We ran optB88-vdW on BaAgGe3 (I4mm, no. 107) and found that its computed band gap is 0.00 eV. When MgIn2Se4 (I-42m, no. 121) is calculated with DFT-HSE06, the computed band gap is 1.98 eV. We ran DFT-r2SCAN on In4AlBi5 (I-4) and found that its computed band gap is 0.00 eV. When MgZn2O3 (P3m1, no. 156) (at 15 GPa) is calculated with PBE0, the computed band gap is 3.91 eV. In experiments on MgZn2O3 (alloy, P63mc), the band gap is 3.99 eV (film, optical transmission). We ran DFT-r2SCAN on LaCuZnAl2 (I-4m2, no. 119) (at the lattice parameters of LaAuZnAl2) and found that its computed band gap is 0.00 eV. When CuLuSe2 (P3m1) is calculated with HSEsol, the computed band gap is 1.57 eV. When Zn3TeS2 (I212121) is calculated with DFT-HSE06, the computed band gap is 1.94 eV. We ran DFT-PBEsol on Hf2GeN (P63/mmc) (+2.4% biaxial strain in the (0001) plane, other dimensions held) and found that its computed band gap is 0.00 eV. We ran rev-vdW-DF2 on PdAgO2 (Pmmm, no. 47) ((001) biaxial strain, ε = +2%) and found that its computed band gap is 0.00 eV. We ran DFT-PBEsol on ZrSn2SiO8 (Cmm2, no. 35) and found that its computed band gap is 1.98 eV. When CaMg2Cu3 (P4/mmm) is calculated with DFT-HSE06, the computed band gap is 0.00 eV. We ran PBE0 on In5Sb3Se3 (Pmm2, no. 25) and found that its computed band gap is 1.14 eV. We ran DFT-HSE06 on ordered CdS0.4Se0.6 (R-3m, no. 166) and found that its computed band gap is 0.50 eV. We ran RS-DDH on Cd3MgSeTe3 (Pmm2) and found that its computed band gap is 1.90 eV. When Sc2AlN3 (P-3m1, no. 164) ((0001) biaxial strain, ε = +2.4%) is calculated with DFT-HSE06, the computed band gap is 1.40 eV. We ran HISS on MnGaSn (I4mm, no. 107) ((001) biaxial strain, ε = +1%) and found that its computed band gap is 0.00 eV. We ran DD-r²SCANH on Ba2AgO2F (R-3m, no. 166) and found that its computed band gap is 5.13 eV. When ordered Cd0.5Zn0.5SnAs2 (I-4, no. 82) is calculated with DFT (LDA), the computed band gap is 0.00 eV. When Sn4RuP4 (P1, no. 1) is calculated with DFT-HSE06, the computed band gap is 1.34 eV. When HfZr2S6 (C2/m, no. 12) is calculated with DD-r²SCANH, the computed band gap is 1.86 eV. When CaCdAsH (P63mc, no. 186) (uniaxially strained by +1.5% along [11-20], zero transverse strain) is calculated with B1WC, the computed band gap is 1.90 eV. When TaRh2Al (I4/mmm) is calculated with HISS, the computed band gap is 0.00 eV. When ordered YSc0.5Ga0.5N2 (Pmmm, no. 47) is calculated with DFT-HSE06, the computed band gap is 1.55 eV. We ran revPBE0 on K2NaInF6 (I4/m) (on the lattice of Rb2NaInF6) and found that its computed band gap is 8.27 eV.